Calculations on ordered PbZr₀.₅Ti₀.₅O₃ (No. 87) (biaxial ε∥ = +3%, (001) plane) with HSE yield a calculated VBM–CBM gap of 3.38 eV. With HSE06@PBE, we obtain for ordered Hg₀.₂₅Zn₀.₇₅Te (No. 8) a calculated VBM–CBM gap of 1.49 eV. Calculations on Pd₂Au₇Sn₃ (No. 156) with rSCAN yield a calculated VBM–CBM gap of 0.00 eV. Calculations on HfTa₂C₃ (No. 164) (biaxially strained by -3.6% in the (0001) plane, cell otherwise fixed) with r²SCAN yield a calculated VBM–CBM gap of 0.00 eV. With HSE, we obtain for PbSnHfTiO6 (F-43m) (remark: doubtful: the step to a band edge, which was taken from another method's bands, may not hold here) a calculated VBM–CBM gap of 3.59 eV. Calculations on Ti₂CoAl (No. 123) with GGA-PBE yield a calculated VBM–CBM gap of 0.00 eV. With revPBE, we obtain for HfVMo2N4 (Pmm2) a calculated VBM–CBM gap of 0.00 eV. Calculations on ordered Si₀.₅Ge₀.₅O₂ (No. 14) (biaxial ε∥ = +1.5%, (001) plane) with GGA-PBEsol yield a calculated VBM–CBM gap of 2.67 eV. With WC, we obtain for CoNiGeSi (No. 25) (biaxial ε∥ = +2.4%, (010) plane) a calculated VBM–CBM gap of 0.00 eV. Calculations on Pb3Cd2S3Se2 (R3m) with HSEsol yield a calculated VBM–CBM gap of 1.11 eV. With GGA-PBE, we obtain for Si₅CGe₄ (No. 44) (biaxially strained by +1.5% in the (001) plane, cell otherwise fixed) a calculated VBM–CBM gap of 0.00 eV. Calculations on A15 V3Si (Pm-3n) (+1.5% biaxial strain in the (001) plane) with PW91 yield a calculated VBM–CBM gap of 0.00 eV. In experiments on unstrained V3Si (Pm-3n), the band gap is 0 eV (a metal, no gap).